[HSE06] Na2In2S3Se in C2: theoretical band-gap energy = 2.89 eV [expt.: NaInS1.5Se0.5 (alloy, R-3m): band gap 2.89 eV (optical reflectance)]
[GW (G0W0 from r2SCAN)] BaCaCdP2 in Cmc21: theoretical band-gap energy = 1.66 eV
[HSE12s] Mg3InSc4Ni2 in Amm2, orthorhombic: volume = 20.0 Å³/atom
[HSE06] Li2BiSbTe4 in P2/m, monoclinic: theoretical E_g (direct) = 1.384 eV
[r2SCAN] Zn3C in R-3m, rhombohedral: volume = 13.6 Å³/atom
[r2SCAN] In3AlAs2Sb2 in P3m1, trigonal, at 4 GPa: volume = 28.3 Å³/atom
[SevenNet-0 (machine-learned potential)] Nb4Ni4SiGe3 in I4mm, tetragonal, +1.5% uniaxial strain along [110], other dimensions held: strain energy E_s = 2.074 meV/atom, σ_uniaxial (tensile > 0) = 3.043 GPa
[HSE06] YSn3Sb4 in Pm-3m, cubic: density of states within about 0.4 eV of the Fermi energy = 0.415 states/eV per atom
[PET-OMat-S (machine-learned potential)] V2In in I4/mmm, tetragonal, +3% uniaxial strain along [001], other dimensions held: strain energy E_s = 8.582 meV/atom, σ_uniaxial (tensile > 0) = 5.561 GPa
[PET-MAD-S 1.6 (machine-learned potential)] SrPd2Au4 in I4/mmm: stiffness matrix element C44 = 19.82 GPa, Poisson's ratio (Hill) = 0.382, longitudinal sound speed in the polycrystalline material = 3.208 km/s, aggregate shear-wave velocity V_S = 1.400 km/s, Debye temperature derived from elastic moduli = 175.4 K
[PET-OMat-S (machine-learned potential)] HfZr2MoN4 in P3m1, trigonal: formation enthalpy = -1.33 eV/atom
[r2SCAN] RbMgAuSe2 in Cmme (remark: without LO-TO splitting): highest-frequency Γ mode without LO–TO splitting = 332 cm⁻¹
[HSE06] PdCu2 in P-3m1, trigonal: lowest q = 0 optical phonon frequency ν_opt (minus sign if imaginary) = 87.97 cm⁻¹
[LDA] geikielite (MgTiO3) in R-3, +3% biaxial strain in the (11-20) plane: volume = 10.4 Å³/atom [expt.: unstrained MgTiO3 (R-3): volume 10.26 Å³/atom (diffraction)]
[SOGGA] CsAgPo in P4/nmm, tetragonal (remark: doubtful: the gap is so narrow that the bands may be inverted): average electron effective mass = 0.07 m_e
[r2SCAN] SrW2O6 in C2/m, monoclinic, -1.5% biaxial strain in the (001) plane, other dimensions held (remark: without LO-TO splitting): highest-frequency Γ mode without LO–TO splitting = 792 cm⁻¹
[PBEsol] CaZn2Si2 in I4/mmm, tetragonal (remark: without LO-TO splitting): highest-frequency Γ mode without LO–TO splitting = 460 cm⁻¹
[BEEF-vdW] LaHf2CoIr in Cmcm, orthorhombic: density of states within about 0.2 eV of the Fermi energy = 0.890 states/eV per atom
[HSE06] Hf2WN3 in Immm, orthorhombic: theoretical band-gap energy = 0.00 eV
[LAK] KScGeBr3Cl3 in P1: theoretical band-gap energy = 3.30 eV
[r2SCAN] Au2In2BiSb in P-4m2, tetragonal, +1% biaxial strain in the (001) plane: density of states within about 0.2 eV of the Fermi energy = 0.341 states/eV per atom, strain energy E_s = 1.416 meV/atom, mean in-plane stress (negative in compression) = 0.923 GPa
[r2SCAN+rVV10] LiAuMoSe4 in I-4, tetragonal (remark: doubtful: the gap is so narrow that the bands may be crossed or inverted): theoretical E_g (direct) = 0.233 eV
[r2SCAN+D3(BJ)] Sc2Pt3Al in R-3m, rhombohedral: formation enthalpy = -1.24 eV/atom
[PBEsol] BaSrGeTe5 in P1, triclinic: average distance from Sr to its 10 nearest neighbors = 3.662 angstrom